DFT results

Within PBEsol, a neutral vacant Se site in a sheet of HfSeTe (cell size N_atoms = 36) is found to have a thickness excluding van der Waals radii of 3.571 Å, an average outward movement of the atoms coordinating the defect site of 0.434 Å and a maximum atomic displacement in the host lattice of 0.434 Å.
A two-dimensional crystal of monoclinic TiSnS₂Se₂ (space group No. 10) (layer count 2) was studied in LDA, where its cleavage energy equals 0.34 J/m².
Within SevenNet-0 (machine-learned potential), rhombohedral ordered CdSe₀.₂Te₀.₈ (space group No. 160) is found to have a lowest zone-center optical phonon frequency (negative if imaginary) of 19.43 cm⁻¹.
Within LAK, the tetragonal In₃AsSb₂ (100) surface (space group No. 119) (thickness t = 6.8 Å) is found to have an E_vac − E_CBM of 4.36 eV.
Within PET-OMAD-S (machine-learned potential), rhombohedral BaTiO₃ (space group No. 160) is found to have a volume of 12.8 Å³/atom. Experiment gives it a volume of 12.83 Å³/atom (diffraction).
Within PET-OMAD-S (machine-learned potential), monoclinic SnPbSi₄C₅Ge (space group No. 8) (remark: doubtful: the cell and its end members may not have kept one structure) is found to have a formation energy referenced to the Cm phases of Sn₂Si₄C₅Ge and Pb₂Si₄C₅Ge of 42.31 meV atom⁻¹.
Within PET-OMat-S (machine-learned potential), a neutral vacant C site in hexagonal TaNb₂CN₂ (space group No. 187) (biaxial ε∥ = +1.5%, (0001) plane in the ordered lattice's basis, cell size 24 atoms, μi at pure-element values) is found to have a formation enthalpy of 2.20 eV.
rhombohedral PbSnSSe (space group No. 160) was studied in HSEsol (remark: doubtful: the step to a band edge, which was taken from another method's bands, may not hold here), where its computed band gap equals 0.00 eV.
Within PBEsol, neutral antisite In on the Sc sublattice in rhombohedral ScAl₂InO₆ (space group No. 146) (40-atom simulation cell, with respect to the elemental phases) is found to have a formation enthalpy of 5.07 eV.
Within PBE, the (100) face of petříčekite (CuSe₂) (thickness t = 5.1 Å) is found to have a work function of 5.08 eV.
Within PBEsol, neutral interstitial Al in chalcopyrite CuAlSe₂ (space group No. 122) (cell size N_atoms = 32) is found to have a computed largest gap near EF of 0.375 eV and a computed highest occupied to lowest unoccupied eigenvalue gap of 0.000 eV. As measured, undoped CuAlSe2 (I-42d) has a band gap of 2.61 eV (diffuse reflectance).
orthorhombic ordered Al₀.₅Ga₀.₅H₃ (space group No. 74) was studied in HSE06@PBE, where its computed band gap equals 2.05 eV.
triclinic Cd₁₀Hg₂SeSTe₁₀ (space group No. 1) was studied in PBEsol, where its formation energy per atom equals -0.35 eV atom⁻¹.
cubic ordered InSb₀.₇₅P₀.₂₅ (space group No. 215) was studied in PBE, where its volume equals 33.8 Å³/atom.
A neutral vacant Mg site in hexagonal MgZn₂O₃ (space group No. 186) (48-atom simulation cell, with respect to the elemental phases) was studied in BLYP (remark: doubtful: it includes the strain energy of another functional's geometry), where its formation enthalpy equals 8.45 eV.
Within PBE, hexagonal NbReSi (space group No. 189) is found to have a volume of 15.0 Å³/atom.
A neutral O vacancy (site 2 of 4) in Mg4CdZnO6 (space group P2/m) (24-atom cell, from the pure elements) was studied in r2SCAN, where its formation enthalpy equals 4.77 eV.
The (010) surface of HfZrO4 (space group Pc) (15.9 Å film) was studied in PBE, where its average nearest-neighbour interatomic distance equals 2.030 Å, its geometric slab thickness excluding atomic radii equals 15.46 Å and its min. internuclear distance equals 1.995 Å.
Within PET-OMat-S (machine-learned potential), orthorhombic ScTaRu₂Si₂ (space group No. 31) is found to have a bulk modulus K of 193 GPa.
Within PBEsol, monoclinic Zn₂ScInAl₂O₈ (space group No. 12) is found to have a volume of 10.8 Å³/atom.
Neutral interstitial O in tetragonal ZrO₂ (space group No. 137) (cell size N_atoms = 24) was studied in PBEsol, where its computed largest gap near EF equals 3.325 eV and its computed highest occupied to lowest unoccupied eigenvalue gap equals 3.325 eV. Experimentally, undoped ZrO2 (tetragonal, P42/nmc) has a band gap of 5.8 eV.
A neutral vacant Ga site (site 2 of 2) in trigonal ordered Ga₀.₅Al₀.₅N (space group No. 156) (cell size N_atoms = 32) was studied in PBEsol (remark: doubtful: the moment doesn't fit the electron count, so bands are partly filled on this k-mesh), where its net spin magnetisation per cell equals 1.413 Bohr magnetons and its largest local magnetic moment (spin contribution) equals 0.326 Bohr magnetons.
Within rVV10, a two-dimensional crystal of orthorhombic ordered GeS₀.₅Se₀.₅ (space group No. 26) (layer count 3) is found to have a cleavage energy of 0.54 J/m².
Within PBE+D3(BJ), a two-dimensional crystal of 4H(b)-TaSe₂ (layer count 4) (remark: doubtful) is found to have a work function of 5.40 eV.